First-principles data

* BaReO3Cl3 (P21): DFT (r2SCAN) theoretical Eg 2.8 eV
* MgSn2 (Immm): DFT (PBE) volumetric mass density 5.67 g/cm3, energy relative to the most stable decomposition products 56 meV/atom, E_coh per atom 2.65 eV atom⁻¹, electronic DOS g(EF) 0.49 per eV per atom
* LiNi3O4 (I4122): hybrid DFT (HSE06) volume per atom 9 Å³/atom
* ZnMnS2 (P3m1): DFT (r2SCAN) formation enthalpy -1.0 eV atom⁻¹
* Y2MgMnO6 (P21/c): r2SCAN+U formation enthalpy -3.2 eV atom⁻¹
* V2O3(OH) (P21/m): r2SCAN+U formation enthalpy -2.2 eV atom⁻¹
* Cu3Mn5O12 (Immm): DFT (r2SCAN) volumetric mass density 5.94 g/cm3, energy relative to the most stable decomposition products 86 meV/atom, E_coh per atom 4.68 eV atom⁻¹, electronic DOS g(EF) 0.19 per eV per atom
* RbLiF2 (P4/nmm): DFT (r2SCAN) volume per atom 17 Å³/atom [experiment: RbLiF2 (C2/c): volume 15.92 Å³/atom (diffraction)]
* Mn5Nb2O12 (R-3): PBE+U formation enthalpy -2.3 eV atom⁻¹
* Na3VCl6 (P63/mcm): r2SCAN+rVV10 (remark: the magnetic order is undecided) highest magnetic moment on any atom 1.74 μ_B, magnetization 0.00 T, ferromagnetic stabilization energy relative to the lowest competing magnetic order 0.0 meV per magnetic atom
* Fe2CrO3F3 (P-1): r2SCAN+U theoretical Eg 2.1 eV
* Sr2Pt4Si (I-4): DFT (r2SCAN) net magnetic moment μ 0.0 μ_B/atom